Computed values

PbSnSTe in R3m, (11-20) facet, film 4.3 angstroms in thickness by HSE → calculated band gap 1.77 eV
wolframite indium tantalate by HSE → calculated band gap 5.30 eV
Al$_{6}$P$_{4}$SbAs in Cm by HSE06@PBE → calculated band gap 1.75 eV
Rh$_{3}$Si$_{2}$ in P-3m1 by WC → calculated band gap 0.00 eV
ZnBi$_{2}$Se$_{4}$ in R-3m, sheet, 2L by PBE+D3(BJ) → calculated band gap 0.55 eV
AlBN2, (11-20) film, about 7 Å thick (on the ordered crystal's own axes), with Ga for the outermost Al by GGA-PBEsol → calculated band gap 1.99 eV
CsCl-type cesium iodide, (110) facet, film 19.1 angstroms in thickness by RPBE+D3(BJ) → calculated band gap 3.69 eV; vs experimental value: bulk CsI (Pm-3m): band gap 6.2 eV
KAlTe2 in I4/mcm, (101) surface, 5.3 Å film by HSE06@PBE → calculated band gap 3.03 eV
Al$_{2}$Ga$_{2}$Te$_{2}$SeS, sheet by HSE → calculated band gap 1.91 eV
ordered GeS$_{0.2}$Te$_{0.8}$ in Cm, (010) facet, film 8.1 angstroms in thickness by HSE06@PBE → calculated band gap 0.99 eV
CdIn in P4/nmm, (110) facet, film 6.7 angstroms in thickness by GGA-PBEsol → calculated band gap 0.00 eV
W$_{2}$NbS$_{4}$Se$_{2}$ in Cm by optB88-vdW → calculated band gap 0.00 eV